HSE06+D3(BJ) predicts that Zr3S5Te (space group P3m1) (under 3 GPa pressure) has a volume of 21 Å³/atom.

r²SCAN gives AlGa2P2Sb (space group Cm) a volume of 23 Å³/atom.

PET-OMAD-S (machine-learned potential) predicts that Ti2GaGe3 (titanium gallium germanide) (space group Amm2) (biaxially strained by +2.4% in the (001) plane) has a volume of 16 Å³/atom.

PBEsol gives Zr3MoSi2Ge2 (space group Pmm2) a volume of 17 Å³/atom.

PBEsol predicts that Tl2H2I3Br (space group Fmm2) (biaxially strained by -1% in the (001) plane) has a volume of 30 Å³/atom.

HISS gives CrGe (space group P213) (+0.5% biaxial strain in the (001) plane) (remark: doubtful) a volume of 17 Å³/atom.

SevenNet-0 (machine-learned potential) gives Sr2Bi2Se7 (strontium bismuth selenide) (space group Imma) a volume of 32 Å³/atom.

PBEsol gives In4SnO8 (indium tin oxide) (space group C2/m) (under uniaxial strain of -1.6% in the [001] direction) a volume of 14 Å³/atom.

vdW-DF3-opt2 gives Re3C (rhenium carbide) (space group P-6m2) a volume of 12 Å³/atom.

SCAN+rVV10 predicts that InGa2P2As (space group Cm) has a volume of 23 Å³/atom.

Experiment gives MgTe (P63mc) a volume of 32.42 Å³/atom (diffraction). PBEsol predicts that NaCl-type MgTe has a volume of 26 Å³/atom.

r²SCAN gives TmLa2O4I (space group P4/mmm) a volume of 20 Å³/atom.

LDA predicts that TiAs2O6Cl2 (space group P-3) has a volume of 19 Å³/atom.

vdW-DF3-opt1 predicts that Ti3Mo2 (space group I4/mmm) has a volume of 16 Å³/atom.

PBEsol predicts that In2AlN3 (indium aluminum nitride) (space group Cmc2_1) has a volume of 14 Å³/atom.

r²SCAN predicts that MoPt4 intermetallic (space group I4/m) (biaxially strained by +0.5% in the (001) plane) has a volume of 15 Å³/atom.

PET-OMat-S (machine-learned potential) predicts that MnCr2Se4 (space group P-1) (-3% biaxial strain in the (001) plane) (remark: doubtful) has a volume of 20 Å³/atom.

PET-OMAD-S (machine-learned potential) gives ordered In0.5Al1.5NAs (space group P3m1) a volume of 17 Å³/atom.

In the lab, unstrained LaScO3 (Pnma) shows a volume of 13.31 Å³/atom (diffraction). HSE06 gives orthorhombic LaScO3 (biaxially strained by -0.8% in the (001) plane) a volume of 13 Å³/atom.

WC gives Rb2CdF2Br2 (space group I4/mmm) a volume of 25 Å³/atom.

When YAuSi (P63mc) is measured, the volume is 20.03 Å³/atom (diffraction). AM05 predicts that YAuSi (space group P-6m2) has a volume of 20 Å³/atom.

PBEsol gives LiBSnO4 (space group I-4) a volume of 11 Å³/atom.

LDA gives NaAu intermetallic (space group Fm-3m) a volume of 23 Å³/atom.

AM05 predicts that ReAl5 intermetallic (space group Amm2) has a volume of 15 Å³/atom.

PBEsol gives TaW4Mo intermetallic (space group Pm) (remark: doubtful: it relaxed to a cell whose proportions differ from the given one's by over 8%) a volume of 16 Å³/atom.

PBEsol predicts that Ir5Co intermetallic (space group P4/mmm) has a volume of 13 Å³/atom.

PET-MAD-S 1.6 (machine-learned potential) predicts that Rb2LiOCl (space group P4/mmm) has a volume of 24 Å³/atom.

Experiment gives WN (P-6m2) a volume of 10.23 Å³/atom (diffraction). r²SCAN gives WC-type WN a volume of 10 Å³/atom.

PBEsol gives Ir2PdZn3 intermetallic (space group P4/mmm) a volume of 13 Å³/atom.

PBEsol predicts that YIn3GaN5 (yttrium indium gallium nitride) (space group R3m) has a volume of 15 Å³/atom.

HSE06 predicts that MoIr2Cu intermetallic (space group P4/mmm) has a volume of 14 Å³/atom.

LDA predicts that Sc2GeSb2Te7 (space group P-3m1) (-1% biaxial strain in the (0001) plane) has a volume of 28 Å³/atom.